Simulation summary

* TaC2 (space group P6/mmm): DFT (LDA) computed VBM–CBM gap 0.00 eV
* AlCMoTi (space group P6_3mc): DFT-PBE computed VBM–CBM gap 0.00 eV
* tetragonal perovskite O3PbTi, -1% biaxial strain in the (001) plane: DFT-PBEsol computed smallest direct gap 2.672 eV
* BeO4S (space group I-4), +2% biaxial strain in the (001) plane, other dimensions held: DFT (LDA) computed smallest direct gap 7.120 eV
* N3Sc4Se (space group Pm-3m): DFT-PBE compression modulus 149 GPa
* AlAs3Ga2 (space group I-4m2): HSE06@PBE computed smallest direct gap 1.625 eV
* As2CaZn2 (space group P-3m1), at 2 GPa: DFT (r2SCAN) (remark: doubtful) conduction-band effective mass 0.20 m_0
* TaW (space group P4/mmm), 3 + 3 superlattice: DFT (r2SCAN) N(E) within ~0.4 eV of EF 0.661 states/eV per atom, isotropically averaged Drude plasma energy 6.721 eV, intraband plasma frequency ωp (E ∥ ab) 7.191 eV, c-axis unscreened plasma energy 5.663 eV, ⟨ρλ⟩ (orientational average) 7.334 10⁻¹⁶ Ω m², basal-plane ρλ 6.331 10⁻¹⁶ Ω m²
* RuMoCSi (space group P3m1): DFT-PBEsol lowest q = 0 optical phonon frequency ν_opt (minus sign if imaginary) 101.1 cm^-1
* CuPt (space group P4/mmm): PET-OMAD-S (machine-learned potential) ΘD (elastic) 278.1 K; vs experiment: CuPt (R-3m): Debye temperature = 314 K (from the low-temperature heat capacity, on a sample with 50.44 at.% Pt)
* Cu2La (space group P6/mmm), +1.6% uniaxial strain along [0001]: DFT (LDA) mean atomic volume 19.3 Å^3/atom; vs experiment: unstrained Cu2La (P6/mmm): volume = 20.81 Å³/atom (diffraction)
* Cu2Pt (space group Fd-3m): DFT-PBE mean atomic volume 13.1 Å^3/atom
* ZnO (space group F-43m), +1.5% biaxial strain in the (001) plane: DFT-PBEsol E_strain 1.486 meV per atom, mean biaxial stress (tension positive) 1.366 GPa
* WC-type MoP, at 4 GPa: PET-OMAD-S (machine-learned potential) elastic stiffness c44 174.5 GPa, Poisson's ratio from the Hill-averaged bulk and shear moduli 0.284, speed of sound (longitudinal, polycrystalline) 7.208 km s⁻¹, polycrystalline shear wave velocity 3.957 km s⁻¹, ΘD (elastic) 547.2 K; vs experiment: MoP (hexagonal WC-type, P-6m2) at ambient pressure: Debye temperature = 573 K (single crystal, calorimetric, specific heat)
* Li2ZnGe (space group F-43m): DFT-PBEsol (remark: without LO-TO splitting) highest-frequency Γ mode without LO–TO splitting 376 cm^-1
* MoNbTi (space group I4mm): DFT-PBEsol mean atomic volume 16.2 Å^3/atom